Computed values

tetragonal ordered PdAl0.5Ga0.5 (P4/mmm) / HSE06 / volume 14.4 Å³/atom
monoclinic ZrRb2Cl2I4 (C2/m) / r2SCAN / volume 38.8 Å³/atom
MgCdGe2As4 (I-4), +2% uniaxial strain along [100] / r2SCAN / volume 25.1 Å³/atom
monoclinic SnNiZr2 (P21/m) / MACE-MPA-0 (machine-learned potential) / volume 20.1 Å³/atom
rhombohedral ordered In0.2Ga0.8Sb (R3m), ε_biax = +1.2% in the (0001) plane / CHGNet 0.3.0 (machine-learned potential) / volume 31.4 Å³/atom
wurtzite gallium nitride / HSE06 / volume 11.4 Å³/atom [lab value: volume = 11.52 Å³/atom (diffraction)]
monoclinic ordered CaMnRhAs0.5P1.5 (C2) / PET-OMat-S (machine-learned potential) / volume 16.2 Å³/atom
monoclinic Ir5Ta (C2/m) / r2SCAN / volume 14.7 Å³/atom
rhombohedral ordered Si0.25Ge0.75 (R3m), ε_biax = +3% in the (0001) plane / HSE06 / volume 23.3 Å³/atom
isoferroplatinum (Pt3Fe), ε_biax = +1.6% in the (001) plane / PBEsol (remark: not the ground state) / volume 14.5 Å³/atom [lab value: unstrained Pt3Fe (Pm-3m): volume = 14.42 Å³/atom (diffraction)]
tetragonal Mg2RuSc2 (I4/mmm) / PET-OMat-S (machine-learned potential) / volume 20.9 Å³/atom
orthorhombic HfKF5 (Immm) / r2SCAN+D3(BJ)-ATM / volume 19.8 Å³/atom
α-beryllium oxide, [1-100] axis strained uniaxially by +1% / PBEsol / volume 6.9 Å³/atom [lab value: unstrained BeO (P63mc): volume = 6.90 Å³/atom (diffraction)]
monoclinic VCa3O4 (P2/c) / HISS / volume 12.6 Å³/atom
TiO2 (Pnma) / PBEsol / volume 9.6 Å³/atom [lab value: volume = 11.43 Å³/atom (diffraction)]
CaAu2GeS2Se2 (C2) / r2SCAN / volume 25.7 Å³/atom
orthorhombic Cd2MgSe3 (Cmc21), ε_biax = -1% in the (001) plane / HSE06 / volume 27.8 Å³/atom
GdSnO (P4/nmm) / r2SCAN / volume 20.9 Å³/atom
cubic AlNaRbCsH6 (F-43m) / LAK / volume 15.2 Å³/atom
orthorhombic ordered Zn0.75Cd0.25Se (Amm2) / SevenNet-0 (machine-learned potential) / volume 26.4 Å³/atom
SrAg5 (P6/mmm), -3% biaxial strain in the (11-20) plane / PBEsol / volume 20.4 Å³/atom [lab value: unstrained SrAg5 (P6/mmm): volume = 21.47 Å³/atom (diffraction)]
rhombohedral NiPdO2 (R-3m), ε_biax = -0.5% in the (0001) plane / LDA / volume 10.1 Å³/atom
tetragonal YLaCa2 (P4mm) / LDA / volume 34.3 Å³/atom
Ta3Ni (Pm-3n) / r2SCAN / volume 16.2 Å³/atom
Ti2MgO4 spinel (Fd-3m), [001] axis strained uniaxially by -1% / PBEsol / volume 10.7 Å³/atom
trigonal Ga3NAs2 (P3m1) / LDA / volume 18.3 Å³/atom
K2CdSiSe4 (I-42m) / HSE06 / volume 27.9 Å³/atom
tetragonal CoMgGe (P4/nmm), ε_biax = -0.75% in the (001) plane / optPBE-vdW / volume 15.5 Å³/atom
monoclinic Al3Zr6CN2 (C2/m) / HSE06 / volume 16.5 Å³/atom
monoclinic BiLaRb2Se4 (P2/m) / PBEsol / volume 32.2 Å³/atom
orthorhombic Ta2O5 (tantala) (Pmmn) / r2SCAN / volume 13.8 Å³/atom [lab value: Ta2O5 (Pmmm): volume = 12.73 Å³/atom (diffraction)]
Be3Hg2ZnTe6 (P3m1) / PBEsol / volume 26.9 Å³/atom